Simulation summary

Calculations on Ba2Ca4P2SbAs (space group No. 107) with r2SCAN yield a D_calc of 3.074 g/cm3, a mean NN distance of 2.893 Å, a lattice constant a of 7.261 Å, a cell length c of 14.21 Å, a mean separation ⟨d⟩ between antimony and its 4 closest neighbors of 3.263 Å and a mean separation ⟨d⟩ between arsenic and its 4 closest neighbors of 3.032 Å.

Calculations on Cu2HgPbS4 (space group No. 121) (biaxially strained by +2% in the (001) plane) with HSE06 yield a volume of 22.5 A^3/atom.

With HSE06, we obtain for RbMgAgTe2 (space group No. 119) a calculated E_g (direct) of 2.346 eV.

With PBEsol, we obtain for TiNbCu6 (space group P4/mmm) a DOS near E_F (about ±0.2 eV) of 0.537 states/eV per atom, a Voigt–Reuss–Hill shear modulus of 51.50 GPa, a VRH Young's modulus of 140.5 GPa, a c11 of 278.7 GPa, a c12 of 75.68 GPa and a c13 of 161.3 GPa.

Calculations on In2SeMoO8 (space group No. 65) with PBEsol yield a formation energy from the elements of -1.43 eV atom⁻¹.

Calculations on W2Co3Al (space group No. 65) (biaxially strained by -1.2% in the (001) plane) with PBEsol yield a lowest zone-center optical phonon frequency (negative if imaginary) of 70.45 cm⁻¹.

Calculations on rocksalt InSb (space group No. 225) with HSE06 yield a volume of 28.0 A^3/atom. Measurements on InSb (F-43m) find a volume of 33.98 Å³/atom (diffraction).

Calculations on CdPbSnSe3 (space group No. 156) with HSE06 yield a calculated VBM–CBM gap of 0.56 eV.